Calculated properties

Sn3WS4Se4 (R3m, rhombohedral), substitutional chlorine on the sulfur site (ClS) (next to 3 Sn), 1-in-8 replacement
functional: r2SCAN
a: 7.662 angstrom
lattice constant c: 18.19 angstrom
average distance from the dopant site to its 3 nearest neighbors: 2.841 angstrom
relative change in volume per atom: 1.920 %

BiGaRbH (P3m1, trigonal), neutral vacant hydrogen site (VH), 36-atom host supercell
functional: r2SCAN+D3(BJ)-ATM
remark: doubtful: the moment doesn't fit the electron count, so bands are partly filled on this k-mesh
net spin magnetization integrated over the cell: 0.750 μ_B
largest atomic spin magnetic moment: 0.149 μ_B

AlSc3O (Pm-3m, cubic), neutral aluminum on the scandium site (AlSc), 40-atom host supercell
functional: HSE06
near-Fermi-level density of states (DOS, window half-width ≈ 0.4 eV): 0.542 states/eV per atom

Al2ZnNi2 (P-3m1, trigonal)
functional: PBEsol
near-Fermi-level density of states (DOS, window half-width ≈ 0.2 eV): 0.415 states/eV per atom
Hill shear modulus: 71.06 GPa
isotropic Young's modulus in the Voigt–Reuss–Hill (VRH) scheme: 182.3 GPa
elastic stiffness coefficient c11: 226.2 GPa
elastic stiffness coefficient c12: 107.4 GPa
elastic stiffness coefficient c13: 75.82 GPa

SnSc3 (Pm-3m, cubic)
functional: PBEsol
near-Fermi-level density of states (DOS, window half-width ≈ 0.2 eV): 1.967 states/eV per atom
Fermi velocity averaged over the Fermi surface: 1.933 10⁵ m/s

GeTe (germanium(II) telluride) (R-3m, rhombohedral), free-standing 2D crystal, 3-layer slab
functional: HSE06
ionisation energy: 4.17 eV

Al2MgGeO6 (C2/c, monoclinic)
functional: PBEsol
theoretical E_g^dir: 2.818 eV

InSbSSe2, free-standing 2D crystal
functional: r2SCAN
remark: doubtful
electron affinity (EA): 4.44 eV

Ti3Ta5C8 (C222, orthorhombic), substitutional niobium on the titanium site (NbTi) (site 2 of 2), 1-in-6 replacement
functional: r2SCAN
a: 6.261 angstrom
lattice constant b: 8.847 angstrom
lattice constant c: 6.259 angstrom
average distance from the dopant site to its 6 nearest neighbors: 2.226 angstrom
relative change in volume per atom: 0.657 %

MgV2Ir3 (P4/mmm), (101) surface, 8.2 Å film
functional: r2SCAN
mean distance to the closest neighbouring atom: 2.470 angstrom
geometric slab thickness excluding atomic radii: 6.843 angstrom
closest atom–atom distance: 2.284 angstrom

Ir2Ni5Ga (Fmmm), (110) surface, 8.3 Å film
functional: HSE06
near-Fermi-level density of states (DOS, window half-width ≈ 0.2 eV): 0.621 states/eV per atom

Ag2SnGeBr6 (R3), I substituting for Br (site 1 of 2), 1 in 18
functional: LAK
remark: doubtful: it includes the strain energy of another functional's geometry
substitution energy: 0.44 eV

AgCs3O (P63/mmc, hexagonal)
functional: vdW-DF-cx
cell volume per atom: 36.8 Å3/atom

Sr2SnO4 (distrontium stannate) (P42/ncm, tetragonal)
functional: r2SCAN+D3(BJ)-ATM
E_form: -2.70 eV atom⁻¹

Al3Cu3Ir2 (P3m1, trigonal), neutral vacant copper site (VCu) (next to 4 Al, 3 Cu and 4 Ir), pure-element reservoirs, 32-atom supercell
functional: r2SCAN
remark: doubtful: a reported test of magnetic order or of stability may not show what is said of it
formation enthalpy: 0.41 eV

Ag2SiAs2 (I-42d, tetragonal)
functional: MACE-MPA-0 (machine-learned potential)
remark: without LO-TO splitting
highest phonon wavenumber at q = 0 (without LO–TO splitting): 386 cm-1

ordered LaIn0.25Ga0.75 (R-3m, rhombohedral)
functional: PBEsol
remark: without LO-TO splitting
highest phonon wavenumber at q = 0 (without LO–TO splitting): 149 cm-1

AlAg2 (Cm, monoclinic), neutral vacant silver site (VAg) (site 1 of 4), 36-atom host supercell
functional: PBEsol
near-Fermi-level density of states (DOS, window half-width ≈ 0.4 eV): 0.281 states/eV per atom

NbHf2Sb (P4/mmm, tetragonal)
functional: r2SCAN-L
remark: doubtful: it includes the strain energy of another functional's geometry
E_form: -0.33 eV atom⁻¹

NiBa3O5 (I4/mcm, tetragonal), substitutional sulfur on the oxygen site (SO) (next to 6 Ba), 1-in-20 replacement
functional: HSE06
remark: doubtful: it includes the strain energy of another functional's geometry
substitution energy: 1.62 eV

Sn3Sb2Se6(10-11) surface (P-31m, trigonal), 9.3-Å-thick slab
functional: HSE06
remark: doubtful: this k-mesh is coarse for a metal
ionisation energy: 4.27 eV

SnCu2Tl2Se4 (Fmm2, orthorhombic)
functional: PBEsol
remark: without LO-TO splitting
highest phonon wavenumber at q = 0 (without LO–TO splitting): 231 cm-1

Sn5GeSe6(010) surface (C2/m, monoclinic), 12.5-Å-thick slab
functional: HSE06
theoretical E_g^dir: 1.206 eV

InPd, thin film exposing the (001) face, thickness ≈ 10 Å, Cd substituted for the outermost In
functional: HSE12s
near-Fermi-level density of states (DOS, window half-width ≈ 0.2 eV): 0.285 states/eV per atom

Mo2VCsO8, thin film exposing the (10-10) face, ~15 Å thick
functional: r2SCAN
largest atomic spin magnetic moment: 1.505 μ_B

D019 trititanium aluminide, substitutional iron on the titanium site (FeTi), 1-in-18 replacement
functional: vdW-DF-cx
remark: doubtful: it includes the strain energy of another functional's geometry
substitution energy: 0.64 eV

B4PAs2Sb(11-20) surface (R3m, rhombohedral), 8.5-Å-thick slab
functional: r2SCAN
surface formation energy: 1.35 J m⁻²

tetragonal PbTiO3 (P4mm), H substituting for O (1-fold site), 1 in 18
functional: r2SCAN
remark: doubtful
net spin magnetization integrated over the cell: 0.333 μ_B
largest atomic spin magnetic moment: 0.188 μ_B

Cu2NiCo4 (R3m, rhombohedral)
functional: PBEsol+DMFT
largest paramagnetic-state d-shell local moment at long times: 0.981 μ_B
instantaneous d-shell moment (maximum over sites): 1.658 μ_B

Ni5GeS2 (I4/mmm, tetragonal)
functional: HISS
theoretical band gap: 0.00 eV

Mn3Fe3Ge2 (P-6m2), neutral Mn-on-Fe antisite, 24-atom cell, from the pure elements
functional: r2SCAN+rVV10
remark: doubtful: it includes the strain energy of another functional's geometry
formation enthalpy: -0.21 eV

Cd2EuSb2 (P-3m1, trigonal)
functional: MS-B86bl
magnetic moment per atom: 1.40 Bohr magnetons per atom
measured: saturation moment per atom = 1.39 μB (trigonal layered, CaAl2Si2 type, single crystal, 1.8 K, SQUID magnetization)